Compound; Symmetry; Case; Method; Remark; Result; experiment
wurtzite CdS; P63mc; (10-10) surface, 7.1 Å film; PBE+D3(BJ); -; E_surf 0.50 J/m2; -
bismuth telluride iodide; #156; neutral I-on-Te antisite defect, relative to the pure elements, supercell of 27 atoms; MACE-MPA-0+D3(BJ) (machine-learned potential); -; formation energy -0.35 eV; -
Mg3SeTe2; #119; -; HSE06 hybrid DFT; -; "calculated largest gap near EF 3.008 eV; calculated electronic gap between occupied and empty levels 3.008 eV"; -
Si4GeC3; #215; neutral C-on-Si antisite defect, relative to the pure elements, supercell of 32 atoms; PBE+D3(BJ); doubtful: it includes the strain energy of another functional's geometry; formation energy 3.30 eV; -
Mo2Se3Te; #156; -; DFT-LDA; -; "calculated largest gap near EF 0.526 eV; calculated electronic gap between occupied and empty levels 0.526 eV"; Mo2Se3Te (alloy, P63/mmc): optical gap = 1.42 eV (1 layer, photoluminescence peak)
antifluorite magnesium stannide; #225; -; r2SCAN meta-GGA; -; formation energy per atom -0.24 eV/atom; formation enthalpy = -76.57 kJ/mol
FePt2Ni2; R-3m; (10-11) surface, 9.1 Å film; MACE-MPA-0 (machine-learned potential); -; E_surf 2.15 J/m2; -
Hf2SSe2Te; #156; Cl-on-S substitution, Cl doping level: 25%; optB88-vdW; doubtful; density of electronic states g(E) within roughly 0.4 eV on either side of the Fermi level 0.258 states/eV per atom; -